{"compound": "NdVO3", "space_group": "Pm-3m", "method": "PBEsol", "length of lattice vector a [Å]": 3.804, "ρ_calc [g/cm³]": 7.338, "average nearest-neighbor distance [Å]": 2.059, "distance from neodymium to the closest atom in its first coordination shell [Å]": 2.690, "longest Nd bond length in the first coordination shell [Å]": 2.690, "lab value": "a = 3.89 Å (diffraction); NdVO3 (perovskite, Pnma): density = 6.868 g/cm³ (from unit-cell volume)"}
{"compound": "hcp technetium", "system": "at 5 GPa", "method": "PBEsol", "length of lattice vector a [Å]": 2.709, "unit-cell edge length c [Å]": 4.330, "ρ_calc [g/cm³]": 11.81, "average nearest-neighbor distance [Å]": 2.671, "distance from technetium to the closest atom in its first coordination shell [Å]": 2.671, "longest Tc bond length in the first coordination shell [Å]": 2.709, "lab value": "Tc (P63/mmc) at ambient pressure: density = 11.487 g/cm³ (293 K, x-ray data); Tc (hcp, P63/mmc) at ambient pressure: a = 2.74, c = 4.398 Å (298 K)"}